Calculated properties

ordered Zr0.5Ti0.5Si (space group P2_1/m, no. 11) by BLYP => near-Fermi-level density of states (DOS, window half-width ≈ 0.2 eV) 0.301 states/eV per atom
Sn2GePb (space group Pmm2, no. 25) by PBE => average volume per atom 34.8 Å³/atom
RuWCN (space group Pmn21) by LDA => near-Fermi-level density of states (DOS, window half-width ≈ 0.2 eV) 0.398 states/eV per atom
ordered Sn0.5Ge0.5Se2 (space group P-3m1, no. 164), (0001) plane strained biaxially by +2% by PBE+D3(BJ) => calculated energy gap 0.00 eV
high quartz (SiO2), -4.5% axial strain along [1-100] at fixed cross-section by HSE06@PBE => calculated direct band gap 7.669 eV [experimental value: unstrained SiO2 (P42/mnm): optical gap = 8.75 eV (single crystal, 290 K, optical absorption threshold)]
CoTiSi (space group Pnma, no. 62), +3.6% [100]/[010] shear strain by PET-OMAD-S (machine-learned potential) => total energy per atom referenced to zero strain 6.567 meV atom⁻¹, shear stress σ_s 4.614 GPa
ordered ZrS0.5Se1.5 (space group P-3m1, no. 164), P-3m1 chemical order, 25% hetero-pairs by vdW-DF-cx (remark: doubtful: it includes the strain energy of another functional's geometry) => total energy with respect to the P3m1-ordered phase 0.023 meV atom⁻¹
Al5P4Sb (space group Imm2) by PET-MAD-S 1.6 (machine-learned potential) => G_VRH 41.87 GPa, Young's modulus E in the Hill approximation 105.1 GPa, Voigt-Reuss-Hill Poisson ratio ν_VRH 0.255, empirical-model Hv 6.322 GPa, polycrystalline longitudinal sound velocity 6.672 km/s, isotropic aggregate V_S 3.825 km/s
ZrMgO3 (space group P4mm, no. 99), using the MgTiO3 cell parameters by PBE+D3(BJ) => calculated direct band gap 2.495 eV
NbIrAl2 (space group I-4m2) by LDA (VWN) => calculated energy gap 0.00 eV
VInMg2O6 (space group Cc, no. 9), (001) plane strained biaxially by +3% by PBE => total energy per atom referenced to zero strain 8.426 meV atom⁻¹, mean in-plane stress (negative in compression) 3.118 GPa
NiB (space group P63/mmc), on the lattice of RhB by WC => magnetic moment per atom 0.00 μB/atom